Calculated properties

Within PET-OMat-S+D3(BJ) (machine-learned potential), Mg2AuGaSe4 in I-42m (at 2 GPa) is found to have an average volume per atom of 24 Å³ per atom.
Within BEEF-vdW, Ti3WAl4 in C2 is found to have an average volume per atom of 16 Å³ per atom.
Within MEAM (force field), cubic aluminium nitride in F-43m (+1.5% uniaxial strain along [111]) is found to have an average volume per atom of 10 Å³ per atom. In experiments on unstrained AlN (P63mc), the volume is 10.43 Å³/atom (diffraction).
FeSnF6 in R-3 was studied in PBEsol, where its average volume per atom equals 14 Å³ per atom. As measured, FeSnF6 (R-3) has a volume of 14.09 Å³/atom (diffraction).
Within mBEEF, ZrNiSi in P-62m is found to have an average volume per atom of 15 Å³ per atom.
CdRhNiSn in F-43m was studied in HSE06, where its average volume per atom equals 16 Å³ per atom.
A15 trichromium silicide was studied in r2SCAN, where its average volume per atom equals 11 Å³ per atom. In the lab, Cr3Si (Pm-3n) shows a volume of 11.81 Å³/atom (diffraction).
Mg2Sc6CO in Fm-3m was studied in HSE06, where its average volume per atom equals 19 Å³ per atom.
Within PBEsol, BaAuAgSnGe in C2 is found to have an average volume per atom of 24 Å³ per atom.
Zn2SnGeBi4 in I-4 was studied in PBEsol, where its average volume per atom equals 33 Å³ per atom.
Within LDA, ScZrSi2As2 in P4mm is found to have an average volume per atom of 17 Å³ per atom.
LiTlS2 in P-4m2 was studied in PBEsol, where its average volume per atom equals 23 Å³ per atom.
CuNiSi4 in R-3m was studied in HSE06, where its average volume per atom equals 14 Å³ per atom.
MgPb4Se5 in R3m was studied in rev-vdW-DF2 (remark: doubtful: the cell isn't fully relaxed), where its average volume per atom equals 37 Å³ per atom.
Within PET-OMat-S (machine-learned potential), Sr2NiZnN in P4/mmm is found to have an average volume per atom of 21 Å³ per atom.
Cd3MgSeTe3 in R3m was studied in LDA, where its average volume per atom equals 32 Å³ per atom.
Zn2CdHgS3Se in Pm (+1.2% biaxial strain in the (001) plane) was studied in Stillinger-Weber (force field), where its average volume per atom equals 23 Å³ per atom.
Within r2SCAN, In2Ga2P3As in P-4m2 is found to have an average volume per atom of 24 Å³ per atom.
Zn2Sn2P3Sb in C2 was studied in PBEsol+D3(BJ), where its average volume per atom equals 23 Å³ per atom.
Ba4C3F in Pm-3m was studied in PBEsol, where its average volume per atom equals 23 Å³ per atom.
Within LDA, beta-Si3N4 in P63/m is found to have an average volume per atom of 10 Å³ per atom. As measured, it has a volume of 10.39 Å³/atom (150 K, diffraction).
Cu2SnGeP4 in I-4 was studied in MACE-MPA-0 (machine-learned potential), where its average volume per atom equals 21 Å³ per atom.
In2PAs in P-4m2 was studied in LDA, where its average volume per atom equals 26 Å³ per atom.
LiCN in Pmmn was studied in r2SCAN, where its average volume per atom equals 12 Å³ per atom. When LiCN (Pnma) is measured, the volume is 17.69 Å³/atom (diffraction).
AlGaTe3 in Cc was studied in PET-OMat-S (machine-learned potential), where its average volume per atom equals 33 Å³ per atom.
CaMgAsI in R-3m was studied in PET-OMat-S+D3(BJ) (machine-learned potential), where its average volume per atom equals 29 Å³ per atom.
Within r2SCAN, B2PBi in R3m is found to have an average volume per atom of 16 Å³ per atom.
Within mBEEF, MgTi2Au3 in P4/mmm is found to have an average volume per atom of 17 Å³ per atom.
MgZnSeS in I4_1md was studied in r2SCAN, where its average volume per atom equals 18 Å³ per atom.
Within optPBE-vdW, RbNaOsO4 in I-4 is found to have an average volume per atom of 21 Å³ per atom.
Within SevenNet-l3i5 (machine-learned potential), ZnCuIr4Sn4 in C2/m is found to have an average volume per atom of 19 Å³ per atom.
Ca2YN2 in C2/m was studied in PET-OMat-S (machine-learned potential), where its average volume per atom equals 20 Å³ per atom.